Computed values

Calculations on a (010) film of PtGe2 (about 12 Å thick, with Pb for the outermost Ge) with r²SCAN yield a DOS within ~0.2 eV of EF of 0.474 states/eV per atom.
With WC, we obtain for ThCr2Si2-type LaPd2As2 (100) (6.5 Å film) a vacuum work function of 3.84 eV.
With LAK, we obtain for orthorhombic Cd3SSe2 (110) (space group Cmc21, #36) (4.2 Å film) a calculated E_gap of 2.60 eV.
With r²SCAN, we obtain for a neutral O vacancy in rutile TiO2 (space group P42/mnm) (24-atom cell) (remark: doubtful) a total magnetization of the cell of 2 μ_B.
Calculations on CuPt-ordered In2AsSb (11-20) (6.6 Å film) with vdW-DF-C09 yield a calculated E_gap of 0.18 eV. In experiments on InAs0.50Sb0.50 (alloy, zinc blende, F-43m), the band gap is 0.11 eV (film, 5 K, magneto-infrared transmission).
With LDA, we obtain for 2H-CuInO2 a cell volume per atom of 13.3 A^3/atom. Experiment gives CuInO2 (R-3m) a volume of 13.60 Å³/atom (diffraction).
Calculations on a freestanding sheet of gallium selenide GaSe with HSE yield an ionization energy of 6.23 eV.
Calculations on Cu substituting for Li in LiAg3 (space group P63/mmc) (16.7% Cu) with GGA-PBEsol (remark: doubtful) yield a DOS within ~0.4 eV of EF of 0.252 states/eV per atom.
With SevenNet-0 (machine-learned potential), we obtain for a freestanding sheet of HfTiTe3Se a ΔE_mix vs. isostructural 2D HfTiSe4 and 2D HfTiTe4 of 0.248 meV/atom.
With MACE-MPA-0 (machine-learned potential), we obtain for monoclinic tin silicide SnSi9 (space group Cm, #8) a cell volume per atom of 21.8 A^3/atom.
With LDA, we obtain for a neutral F interstitial in MoSeTe (space group P-6m2) (24-atom cell) (remark: doubtful: the moment doesn't fit the electron count, so bands are partly filled on this k-mesh) a total magnetization of the cell of 0.649 μ_B and a maximum local spin moment of 0.105 μ_B.
With PET-OMat-S (machine-learned potential), we obtain for Ga2AsCl (space group Pmn21) (remark: doubtful: the cell's symmetry or starting geometry may have kept it from a lower structure) a cell volume per atom of 22.6 A^3/atom.
With GGA-PBEsol, we obtain for N substituting for O in rutile SnO2 (space group P42/mnm) (1 in 16) an a of 4.791 Å, a cell length c of 3.224 Å, an average bond length at the dopant site (3 nearest neighbors) of 2.108 Å and a ΔV/V (per-atom volumes) of 0.988 %.
With GGA-PBE, we obtain for SOD-MgO (001) (3.8 Å film) an average nearest-neighbor distance ⟨dNN⟩ of 1.935 Å, a film thickness (nucleus to nucleus) of 2.881 Å and a shortest interatomic contact of 1.917 Å.
Calculations on a (100) slab of tetragonal Hf2Ni2Al intermetallic (space group P4/mbm, #127) (10.5 Å film) with GGA-PBE yield a surface formation energy of 2.17 J/m².
Calculations on InGaSbP (space group R3m) with GGA-PBE yield a bulk modulus B of 51 GPa.